1. C26H26S2 (space group P-1, No. 2), 2 GPa: r²SCAN+D3(BJ) (remark: without LO-TO splitting) highest zone-center phonon 3230 cm⁻¹
2. SmAgO3 (space group Pm-3m): PET-OMat-S (machine-learned potential) (remark: without LO-TO splitting) highest zone-center phonon 716 cm⁻¹
3. Ni5CuIn2 (space group R-3m): PET-OMat-S (machine-learned potential) (remark: without LO-TO splitting) highest zone-center phonon 227 cm⁻¹
4. Hf4GaGeSi2 (space group P-6m2): PET-MAD-S 1.6 (machine-learned potential) (remark: without LO-TO splitting) highest zone-center phonon 388 cm⁻¹
5. FeNi4 (space group I4/m, No. 87): r2SCAN meta-GGA (remark: without LO-TO splitting) highest zone-center phonon 266 cm⁻¹
6. CaMgC2N4 (space group R-3m, No. 166): PET-OMat-S (machine-learned potential) (remark: without LO-TO splitting) highest zone-center phonon 2274 cm⁻¹
7. BaNaBiTe3 (space group P21/m, No. 11): PET-MAD-S 1.6 (machine-learned potential) (remark: without LO-TO splitting) highest zone-center phonon 167 cm⁻¹
8. Co5PbGe (space group P4/mmm, No. 123): HSEsol (remark: doubtful; without LO-TO splitting) highest zone-center phonon 288 cm⁻¹
9. TaCl3Br (space group C2/m): SevenNet-0+D3(BJ) (machine-learned potential) (remark: without LO-TO splitting) highest zone-center phonon 347 cm⁻¹
10. Hf2TiPd4P4 (space group Pm): PET-OMAD-S (machine-learned potential) (remark: without LO-TO splitting) highest zone-center phonon 385 cm⁻¹
11. CO2 (space group P42/mnm, No. 136): PET-MAD-S 1.6+D3(BJ) (machine-learned potential) (remark: without LO-TO splitting) highest zone-center phonon 2276 cm⁻¹; vs lab value: CO2 (alpha-CO2 (cubic), Pa-3): highest zone-centre phonon = 2344 cm⁻¹ (film, 65 K, infrared transmission spectroscopy)
12. Ta3Au3Zn3Al2Ga (space group P-1, No. 2): PET-OMat-S (machine-learned potential) (remark: without LO-TO splitting) highest zone-center phonon 299 cm⁻¹
13. Mn7Fe2O6 (space group C2/m, No. 12): PET-OMat-S (machine-learned potential) (remark: doubtful: it relaxed to a cell whose proportions differ from the given one's by over 8%; without LO-TO splitting) highest zone-center phonon 550 cm⁻¹
14. HfZrS2Te2, freestanding sheet, uniaxial strain εyy = +1.5%, y in-plane and ⊥ shortest lattice vector: GGA-PBEsol (remark: without LO-TO splitting) highest zone-center phonon 303 cm⁻¹
15. AgSO3 (space group P21/m, No. 11): GGA-PBEsol (remark: without LO-TO splitting) highest zone-center phonon 1056 cm⁻¹
16. MoTa2Nb4 (space group C2/m, No. 12): PET-OMat-S (machine-learned potential) (remark: without LO-TO splitting) highest zone-center phonon 203 cm⁻¹
17. β-InSe, ε_biax = +2% in the (0001) plane, all other strains zero: r²SCAN+D3(BJ) (remark: without LO-TO splitting) highest zone-center phonon 220 cm⁻¹; vs lab value: unstrained InSe (P63/mmc): highest zone-centre phonon = 227 cm⁻¹ (micro-Raman at room temperature)
18. LiAlPb2O6 (space group R3, No. 146): MACE-MPA-0 (machine-learned potential) (remark: without LO-TO splitting) highest zone-center phonon 601 cm⁻¹
19. La4Au3Zn (space group Pmm2, No. 25): SevenNet-0 (machine-learned potential) (remark: without LO-TO splitting) highest zone-center phonon 115 cm⁻¹
20. NbW4Cr5 (space group P4/mmm, No. 123): PET-OMat-S (machine-learned potential) (remark: without LO-TO splitting) highest zone-center phonon 318 cm⁻¹
21. Mg7In (space group P-6m2): MACE-MPA-0 (machine-learned potential) (remark: without LO-TO splitting) highest zone-center phonon 218 cm⁻¹
22. MnAu2Ag6 (space group P-1, No. 2): SevenNet-l3i5 (machine-learned potential) (remark: without LO-TO splitting) highest zone-center phonon 163 cm⁻¹
23. CsRbPtCl4Br2 (space group I-4m2, No. 119): HSEsol (remark: without LO-TO splitting) highest zone-center phonon 345 cm⁻¹
24. RbMnS2 (space group I-4m2, No. 119): DFT-LDA (remark: not the ground state; doubtful; without LO-TO splitting) highest zone-center phonon 464 cm⁻¹
25. GaAl4As4Sb (space group I-4m2, No. 119): GFN1-xTB (tight binding) (remark: without LO-TO splitting) highest zone-center phonon 379 cm⁻¹
26. Au3AsS4 (space group I-42m, No. 121): PET-OMAD-S (machine-learned potential) (remark: without LO-TO splitting) highest zone-center phonon 269 cm⁻¹
27. Zr2Fe3Ni (space group R-3m, No. 166): EAM (force field) (remark: not the ground state; without LO-TO splitting) highest zone-center phonon 394 cm⁻¹
28. Au2Ag2Ga (space group C2/c, No. 15): PET-OMat-S (machine-learned potential) (remark: without LO-TO splitting) highest zone-center phonon 158 cm⁻¹
29. ScTeCl (space group Pmmn, No. 59): rev-vdW-DF2 (remark: without LO-TO splitting) highest zone-center phonon 289 cm⁻¹
30. Cd2Al2Se3Te2 (space group P-3m1, No. 164): PET-OMAD-S+D3(BJ) (machine-learned potential) (remark: without LO-TO splitting) highest zone-center phonon 458 cm⁻¹
31. In4Ga2AlP7 (space group R3m, No. 160): GGA-PBEsol (remark: without LO-TO splitting) highest zone-center phonon 441 cm⁻¹
32. Nb6Mo5Pt (space group Immm): PET-OMat-S (machine-learned potential) (remark: without LO-TO splitting) highest zone-center phonon 242 cm⁻¹